A15 PbNb$_{3}$ [Pm-3n] | r2SCAN+D3 | volume 18.9 Å3/atom; vs experimental value: volume = 18.30 Å³/atom (diffraction)
PbFe12O19 [P63/mmc] | BLYP | formation energy -1.36 eV per atom
MgBr$_{2}$ [P-3m1] | BEEF-vdW | calculated minimum direct band gap 4.41 eV; vs experimental value: band gap = 8.2 eV
Fe$_{2}$LuO$_{4}$ [R-3m] | r2SCAN+rVV10 (remark: in its own antiferromagnetic order) | total magnetic moment per atom 0.00 μB per atom; vs experimental value: net moment = 0.414 μB/atom (a saturated moment, from the magnetisation)
antifluorite Mg$_{2}$Si | LAK | bulk modulus B 62 GPa; vs experimental value: bulk modulus = 55 GPa
cubic SnBaO$_{3}$ | GGA-PBEsol | a-axis length 4.122 angstrom; vs experimental value: a = 4.117 Å (cubic)
SrMn2As2 [P-3m1] | rev-vdW-DF2 | spin magnetic moment μ$_{S}$ on the manganese atom 3.46 μB; vs experimental value: ordered moment = 3.6 μB (trigonal CaAl2Si2-type, for Mn, neutron diffraction)
Cs$_{2}$Sb [Pnma] | vdW-DF3-opt2 | calculated energy band gap 0.27 eV
hcp Er | r2SCANh (remark: perhaps far from converged in the k-mesh) | G$_{iso}$ 35.3 GPa | polycrystalline Young's modulus E 84.1 GPa | isotropic transverse contraction ratio 0.191 | elastic constant C$_{11}$ 96.5 GPa | elastic constant C$_{12}$ 31.3 GPa | elastic constant C$_{13}$ 14.2 GPa; vs experimental value: shear modulus = 29.6 GPa (low reliability), Young's modulus = 69.9 GPa (hcp, 298 K), Poisson's ratio = 0.237 (hcp, 300 K), C11 = 83.67 GPa (hcp, 300 K), C12 = 29.4 GPa (single crystal), C13 = 22.22 GPa (hcp, 300 K)
2H-WSe$_{2}$ | HSE06+D3 | calculated minimum direct band gap 2.13 eV; vs experimental value: smallest direct gap = 1.69 eV (as the energy of the A exciton, extrapolated to 0 K, by reflectance contrast spectroscopy, on a flake 20 nm thick)
rocksalt TmTe, 4f electrons in the valence | PBEsol+U | calculated minimum direct band gap 0.78 eV; vs experimental value: band gap = 0.3 eV (rocksalt)
ZnLa$_{2}$BaO$_{5}$ [I4/mcm] | r2SCAN0 | calculated energy band gap 5.72 eV; vs experimental value: optical gap = 4.7 eV (roughly, from a Tauc plot for an indirect gap, at an unstated temperature, by diffuse reflectance, on a powder)
NaCaB$_{5}$O$_{6}$(OH)$_{6}$·5H$_{2}$O [P-1] | r²SCAN | cohesive energy E$_{coh}$ 4.72 eV per atom
frankdicksonite (BaF$_{2}$) | vdW-DF3-opt2 | formation energy -4.06 eV per atom; vs experimental value: formation enthalpy = -1207.1 kJ/mol (298 K)
orthorhombic FeNdO$_{3}$ | revPBE+D3 (remark: 4f moments left out) | spin magnetic moment μ$_{S}$ on the iron atom 3.57 μB; vs experimental value: ordered moment = 4.57 μB (for Fe, 43 K, neutron powder diffraction)
sylvanite AuAgTe$_{4}$ | HSE06, corrected for spin-orbit coupling | calculated energy band gap 0.22 eV; vs experimental value: band gap = 0 eV (metallic, no gap)
Cr$_{23}$C$_{6}$ [Fm-3m] | r²SCAN | a-axis length 10.657 angstrom; vs experimental value: a = 10.625 Å (cubic, reaction layer in SiC/Cr diffusion bond, X-ray diffraction)
Cd$_{4}$As$_{2}$I$_{3}$ [Pa-3], on the r2SCAN+rVV10 structure | HSE | calculated minimum direct band gap 2.24 eV
B$_{4}$C [Cm] | GGA-PBE | speed of sound for longitudinal waves 14.1 km s⁻¹ | v$_{T}$ 8.87 km s⁻¹ | Debye temperature 1495 K; vs experimental value: B4C (R-3m): longitudinal speed of sound = 13.42 km/s (ceramic, density 2.52 g/cm3), transverse speed of sound = 8.75 km/s (ceramic, hot pressed, 97% purity, 99% dense, average of seven samples, ultrasonic pulse-echo); B4C (rhombohedral, R-3m): Debye temperature = 1300 K
SmBiW2O9 [Pnma] | vdW-DF2 | formation energy -2.65 eV per atom
monoclinic As$_{2}$Te$_{3}$ | revPBE+D3 | bulk modulus B 42 GPa; vs experimental value: bulk modulus = 24 GPa (powder, high-pressure X-ray diffraction)
B6O [R-3m] | r²SCAN | bulk modulus B 235 GPa; vs experimental value: bulk modulus = 181 GPa
antiferroelectric orthorhombic HfPbO$_{3}$ | r2SCAN+rVV10 | volume 13.9 Å3/atom; vs experimental value: volume = 14.10 Å³/atom (100 K, diffraction)
body-centered cubic Li | BEEF-vdW | a-axis length 3.401 angstrom; vs experimental value: a = 3.509 Å (bcc, 293 K)
Heusler AlZrNi$_{2}$ | r²SCAN | spin magnetic moment μ$_{S}$ on the nickel atom 0.00 μB
ferroelectric TaLiO$_{3}$ [R3c] | GGA-PBE | calculated energy band gap 3.80 eV; vs experimental value: band gap = 4.7 eV
AuHf$_{2}$ [I4/mmm] | HSE06, corrected for spin-orbit coupling | formation energy -0.47 eV per atom
Nd3Ga3Ge2O10S3 [P-62c] | r2SCAN0 | formation energy -2.43 eV per atom
spinel Ga$_{2}$ZnO$_{4}$, on the r2SCAN structure | PBEsol with ACBN0's U's | calculated energy band gap 4.43 eV
ZnNa$_{2}$Ge$_{2}$Se$_{6}$ [I4/mcm], on the r2SCAN+rVV10 structure | B3LYP | calculated minimum direct band gap 2.70 eV
Ta$_{3}$N$_{5}$ [Cmcm] | GGA-PBE (remark: the highest polar mode's) | TO phonon wavenumber at the Brillouin zone centre 822 cm⁻¹
monoclinic TlAsSe₂ [No. 14] | optB88-vdW | a-axis length 6.326 angstrom | b 24.059 angstrom | unit-cell parameter c 12.662 angstrom | lattice parameter β 108.97 degrees